First-principles data

At the HISS+SOC level, CoNiW2P4 (space group P-3m1, trigonal) shows a cell volume per atom of 13 Å³/atom.

At the r2SCAN level, BaMg2P2 (space group P-3m1) shows a cell volume per atom of 25 Å³/atom.

According to PBEsol, lutetium monosilicide (LuSi) (space group Cmcm, orthorhombic) has a cell volume per atom of 19 Å³/atom.

At the PET-OMat-S (machine-learned potential) level, Ga4Al2P3As3 (space group P-4m2, tetragonal) shows a cell volume per atom of 22 Å³/atom.

At the r2SCAN level, HfNb3Sn2 (space group Amm2, orthorhombic) shows a cell volume per atom of 20 Å³/atom.

According to r2SCAN+D3(BJ), MgLaScCd (space group F-43m, cubic) has a cell volume per atom of 26 Å³/atom.

According to r2SCAN, YAgO2 (space group P63/mmc) (at 4 GPa) has a cell volume per atom of 16 Å³/atom.

At the BEEF-vdW level, Ba3SnS4 (space group Pmm2, orthorhombic) (under 6 GPa pressure) shows a cell volume per atom of 27 Å³/atom.

At the HISS level, R-niobium pentoxide (under uniaxial strain of -2% in the [001] direction) shows a cell volume per atom of 14 Å³/atom. In the lab, unstrained Nb2O5 (C2/m) shows a volume of 14.64 Å³/atom (diffraction).

According to HSE06, Co3Ge (space group Pm-3m, cubic) has a cell volume per atom of 12 Å³/atom.

At the MACE-MPA-0 (machine-learned potential) level, Li2MgC2O6 (space group R-3m, rhombohedral) shows a cell volume per atom of 10 Å³/atom.

At the HSE06 level, Sn2Si3 (space group Imm2, orthorhombic) shows a cell volume per atom of 25 Å³/atom.

At the PBEsol level, YTiHfIr2 (space group I-4m2, tetragonal) shows a cell volume per atom of 20 Å³/atom.

At the PBEsol level, Co2AlSi2 (space group P-3m1, trigonal) shows a cell volume per atom of 12 Å³/atom.

According to r2SCAN, SrFeF6 (space group R-3, rhombohedral) (remark: doubtful: two programs disagree under PBEsol) has a cell volume per atom of 15 Å³/atom.

According to N12, NiCo3GeSi3 (space group R3, rhombohedral) has a cell volume per atom of 11 Å³/atom.

At the PBEsol level, ZrTa3Nb4 (space group P4/mmm, tetragonal) shows a cell volume per atom of 18 Å³/atom.

According to PBEsol, GaAl2N3 (space group I4/mmm, tetragonal) has a cell volume per atom of 9 Å³/atom.

According to PBEsol, Zn5CdS2Se4 (space group P1, triclinic) has a cell volume per atom of 22 Å³/atom.

According to r2SCAN+D3(BJ), AlBAs2 (space group R3m, rhombohedral) (under 10 GPa pressure) has a cell volume per atom of 16 Å³/atom.

According to OFR2, L10 MnPd (space group P4/mmm) (remark: not the ground state) has a cell volume per atom of 15 Å³/atom. Measurements on it find a volume of 14.84 Å³/atom (diffraction).

According to r2SCAN, Ag2Si (space group P4/nmm, tetragonal) has a cell volume per atom of 17 Å³/atom.

At the PET-OMAD-S (machine-learned potential) level, Sn8CSi (space group I-4, tetragonal) shows a cell volume per atom of 28 Å³/atom.

At the OFR2 level, Ca2SSe (space group R3m, rhombohedral) shows a cell volume per atom of 24 Å³/atom.